Calculated properties

## Al₂Pt₃Mo [P4/mmm, tetragonal]
SevenNet-l3i5 (machine-learned potential) results
elastic stiffness coefficient c44: 54.93 GPa
ν (Hill average): 0.388
longitudinal wave velocity of the polycrystalline aggregate: 4.171 km/s
shear sound speed (polycrystalline): 1.784 km/s
θD from the mean sound velocity: 243.9 K

## Pt₆NbTa₂Mg₃ [Cmmm, orthorhombic]
r²SCAN results
average distance from Nb to its 12 nearest neighbors: 2.828 Å

## AlAuZr [P6₃mc, hexagonal], on the lattice of ZrAuGa
HSEsol results
density of states N(E) averaged over approximately EF ± 0.2 eV: 0.206 states/eV per atom

## indium monoantimonide, -1% uniaxial strain along [110]
HISS results
calculated bandgap: 0.7 eV
observed: unstrained InSb (zinc blende, F-43m): band gap 0.24 eV

## Hf₂LaBaO₅ [P4/mmm, tetragonal]
HSE06 results
remark: doubtful: it includes the strain energy of another functional's geometry
ΔEf: -3.1 eV/atom

## In2SnGeTe4 [P2/m]
r²SCAN results
remark: without LO-TO splitting
highest-frequency Γ mode without LO–TO splitting: 134 1/cm

## PtScMg [Cmcm, orthorhombic], -1.5% biaxial strain in the (001) plane
r²SCAN results
V/N: 18 Å3/atom

## SrHfP2O8 [P-3]
PBEsol results
remark: without LO-TO splitting
highest-frequency Γ mode without LO–TO splitting: 1192 1/cm

## Al₃Li [Cmmm, orthorhombic]
r²SCAN results
e-ph coupling constant: 0.522
mean free path of electrons at room temperature: 13.31 nm

## BiMgCaH [P4/nmm, tetragonal]
r²SCAN results
calculated bandgap: 0.5 eV

## Cu₃AsSe₃S [R3m, rhombohedral]
PBEsol results
density of states N(E) averaged over approximately EF ± 0.2 eV: 0.405 states/eV per atom

## CsCl₂ [I4/mmm, tetragonal]
AM05 results
remark: without LO-TO splitting
highest-frequency Γ mode without LO–TO splitting: 352 1/cm

## K₄SeSO₆ [P3m1, trigonal]
PBE0-1/3 results
calculated bandgap: 7.2 eV

## In₆As₂SeS₃ [C2, monoclinic]
r²SCAN results
V/N: 23 Å3/atom

## Ag₃AsS₂Te₂ [C2, monoclinic], on the lattice of Ag3SbS2Te2
MACE-MPA-0 (machine-learned potential) results
lowest zone-center optical phonon frequency (negative if imaginary): 29.37 1/cm

## ZrSc₂Ba₃O₉ [P3̄m1, trigonal]
HSE06 results
lowest zone-center optical phonon frequency (negative if imaginary): 77.45 1/cm

## YZrF6 [Fm-3m], +1.5% uniaxial strain along [110], other dimensions held
HSE06 results
calculated bandgap: 0.0 eV

## CaZrO3 [R3c]
HSE06+BSE results
EB of the lowest-lying direct exciton: 0.758 eV
optical gap (lowest bright exciton): 5.489 eV
refractive index n at 589 nm with electron-hole interaction: 2.142
observed: CaZrO3 (orthorhombic perovskite, Pnma): refractive index 2.05 (at 589 nm, least principal value)

## SnHfO₄ [Cmmm, orthorhombic], at 6 GPa
PET-MAD-S 1.6 (machine-learned potential) results
remark: without LO-TO splitting
highest-frequency Γ mode without LO–TO splitting: 811 1/cm

## Ti3Ir2NiAl3 [P-62m], +3% biaxial strain in the (0001) plane
r²SCAN results
unit-cell edge length a: 7.325 Å
cell length c: 2.948 Å
crystal density: 8.094 g/cm3
mean nearest-neighbour distance: 2.584 Å
minimum distance from Al to its nearest neighbors: 2.444 Å
first-shell Al bond distance (max.): 2.444 Å

## Sr₄B₂O₆BrCl [P3m1, trigonal]
r²SCAN results
εs: 9

## AgCuBi [I4mm]
HSE06 results
ΔEf: 0.2 eV/atom

## Co₄As₄SeS₃ [R3, rhombohedral]
HSE06 results
maximum zone-centre vibrational frequency of the computational cell: 407.5 1/cm

## W3Ta [Pm-3n]
r²SCAN results
e-ph coupling constant: 0.631
mean free path of electrons at room temperature: 3.723 nm